Simulation summary

formula; symmetry; experiment; functional; result
ReO3; P6/mmm; ReO3 (Pm-3m): volume = 13.02 Å³/atom (diffraction); r2SCAN meta-GGA; volume 14 Å³ per atom
rubidium tetrachloroplatinate (Rb2PtCl4); P4/mmm; -; r2SCAN meta-GGA; volume 33 Å³ per atom
NaO5PZr; C2/c; -; r2SCAN meta-GGA; enthalpy of formation -2.9 eV atom⁻¹
SrPbTi2O6; P4mm; -; HSE06 hybrid DFT; volume 12 Å³ per atom
Cs3AuSn4; Pmmn; -; r2SCAN meta-GGA; volume 44 Å³ per atom
B3Li9Sb2; Immm; -; GGA-PBEsol; calculated band gap E_g 0.0 eV
alpha-cadmium(II) sulfate; Pmn2_1; volume = 12.12 Å³/atom (diffraction); r2SCAN+rVV10; volume 12 Å³ per atom
Ca2GaPt3; R-3m; -; r2SCAN meta-GGA; enthalpy of formation -1.1 eV atom⁻¹
GaMo2Nb; P4_2/mmc; -; r2SCAN meta-GGA; "hyperbolic bandwidth 0.00 eV; chroma C* 3; lightness in CIE L*a*b* colour space 80; redness (a*) 1; color coordinate b* -2; smallest principal plasma frequency ħω_p 2.62 eV"
Ti3N2H; R3m; -; GGA-PBEsol; enthalpy of formation -1.5 eV atom⁻¹
Ag2GeS3; Cmc2_1; smallest direct gap = 2.13 eV (powder, UV-vis diffuse reflectance), density = 4.828 g/cm³ (orthorhombic, calculated from lattice parameters, X-ray); HSE06 hybrid DFT; "calculated minimum direct band gap 1.86 eV; D_calc 4.69 g cm⁻³; signed distance to the hull of all other phases (positive above) -9 meV per atom"
beryllium imide (BeNH); P4/nmm; -; HSE06 hybrid DFT; calculated minimum direct band gap 4.68 eV
AsBa2Cl; C2/c; -; r2SCAN+rVV10; calculated minimum direct band gap 1.10 eV
GePtSc; Pnma; -; r2SCAN meta-GGA; "degree of current spin polarization (negative when minority-spin dominated) 0.0 %; lowest Drude plasma frequency in any crystal direction 3.34 eV; highest Drude plasma frequency along any direction 4.88 eV; ρ × λ 17.8 10⁻¹⁶ Ω m²; best-axis resistivity scaling figure of merit ρ_0 × λ 11.5 10⁻¹⁶ Ω m²; worst-axis ρλ product 29.3 10⁻¹⁶ Ω m²"
rhombohedral RbGeI3; R3m; -; r2SCAN+rVV10; "calculated Kane parameter E_p for the transition across the lowest direct bandgap 3.50 eV; calculated energy of the absorption threshold above the fundamental gap 0.17 eV"
magnesium fluoride (MgF2); C2/m; MgF2 (P42/mnm): formation enthalpy = -3.884 eV/atom (298 K, experimental value from the JANAF tables); r2SCAN+rVV10; enthalpy of formation -3.8 eV atom⁻¹